PBE gives MnRh (space group Pm-3m) (+2% biaxial strain in the (001) plane) a net spin moment of 2.03 Bohr magnetons per atom.
LDA predicts that FeNiO2 (space group Fd-3m) (remark: not the ground state) has a net spin moment of 1.48 Bohr magnetons per atom.
optB88-vdW gives WCr3O8 (space group Pm) (-1.5% biaxial strain in the (001) plane) (remark: doubtful: the k-mesh, or the interpolation on it, may be too coarse) a net spin moment of 0.62 Bohr magnetons per atom.
PBE gives Sr2RuNbO6 (space group P4/mmm) (+1% uniaxial strain along [110]) a net spin moment of 0.12 Bohr magnetons per atom.
PBEsol gives Li2MnF6 (space group P42/mnm) (-2.4% biaxial strain in the (001) plane, other dimensions held) a net spin moment of 0.33 Bohr magnetons per atom.
r2SCAN predicts that FeCr2Se4 (space group Fd-3m) has a net spin moment of 0.29 Bohr magnetons per atom.
optB88-vdW predicts that BaNbMnAs2 (space group I-4m2) has a net spin moment of 0.39 Bohr magnetons per atom.
r2SCAN predicts that Fe2Mo2O7 (space group Fdd2) has a net spin moment of 0.00 Bohr magnetons per atom.
PBEsol gives Hf2Nb2CrN5 (space group I4/mmm) (+2.4% biaxial strain in the (001) plane) a net spin moment of 0.20 Bohr magnetons per atom.
mBJ predicts that spinel Ni2GeO4 has a net spin moment of 0.57 Bohr magnetons per atom.
PBE predicts that MnFe3 (space group Cmmm) has a net spin moment of 1.82 Bohr magnetons per atom.
r2SCAN gives Fe4B3 (space group C2/c) a net spin moment of 1.14 Bohr magnetons per atom.
PBEsol predicts that CuCr2O3 (space group C2/m) (on the lattice of CuNi2O3) has a net spin moment of 0.16 Bohr magnetons per atom.
PBE gives RuRhCo2 (space group P3m1) (-0.75% biaxial strain in the (0001) plane) a net spin moment of 0.79 Bohr magnetons per atom.
r²SCAN+rVV10 gives Nb2TiVO8 (space group C2/m) (+4.5% shear strain between [010] and [001]) a net spin moment of 0.23 Bohr magnetons per atom.
optB86b-vdW gives Ni (space group Fm-3m) a net spin moment of 0.64 Bohr magnetons per atom. As measured, Ni (Fm-3m) has a saturation moment per atom of 0.6 μB (bulk).
LAK gives V2RuFe (space group P4/mmm) (remark: doubtful) a net spin moment of 0.23 Bohr magnetons per atom.
PBE gives FeNiZnSn (space group P4mm) a net spin moment of 0.62 Bohr magnetons per atom.
r2SCAN gives LaCrO3 (space group Pnma) (remark: not the ground state) a net spin moment of 0.60 Bohr magnetons per atom.
LDA gives RuFe (space group Cmmm) a net spin moment of 1.52 Bohr magnetons per atom.
rev-vdW-DF2 predicts that FeNbSe4 (space group P-6m2) (-0.75% uniaxial strain along [11-20]) has a net spin moment of 0.24 Bohr magnetons per atom.
HSE06 predicts that Sr2ZrVO6 (space group P4/mmm) (+4.5% biaxial strain in the (001) plane, other dimensions held) has a net spin moment of 0.10 Bohr magnetons per atom.
PBEsol predicts that RhCu (space group Pmma) (+1.2% uniaxial strain along [010]) has a net spin moment of 0.36 Bohr magnetons per atom.
AM05 gives NiO (space group R-3m) (+1.5% biaxial strain in the (0001) plane) a net spin moment of 0.00 Bohr magnetons per atom.
PBEsol gives FeB (space group Pnma) (-1.5% biaxial strain in the (001) plane) a net spin moment of 0.54 Bohr magnetons per atom. Experimentally, unstrained FeB (Pnma) has a saturation moment per atom of 0.56 μB (extrapolated to 0 K).
PBE predicts that RbLaMnO3 (space group Imm2) (at 2 GPa) has a net spin moment of 0.57 Bohr magnetons per atom.
optB86b-vdW gives Pd3Fe (space group R-3m) a net spin moment of 0.94 Bohr magnetons per atom. When Pd3Fe (Cu3Au type, Pm-3m) is measured, the saturation moment per atom is 1 μB (approximate value).
PBEsol gives Al3Co4 (space group R-3m) (on the lattice of Fe3Co4) a net spin moment of 0.14 Bohr magnetons per atom.
HSE06 gives LiFePO4 (space group Pnma) (remark: not the ground state) a net spin moment of 0.57 Bohr magnetons per atom. Measurements on LiFePO4 (Pnma) find a saturation moment per atom of 0.6286 μB (orthorhombic olivine, single crystal, in a saturating field, 5 K, pulsed-field magnetization).
PBE predicts that NaFeNb2O6 (space group P4/mmm) (at 10 GPa) has a net spin moment of 0.32 Bohr magnetons per atom.
PBEsol gives Co3Ag (space group P-6m2) a net spin moment of 1.21 Bohr magnetons per atom.
PBEsol predicts that CoNi2Cu2 (space group R-3m) (-0.5% biaxial strain in the (10-10) plane) has a net spin moment of 0.51 Bohr magnetons per atom.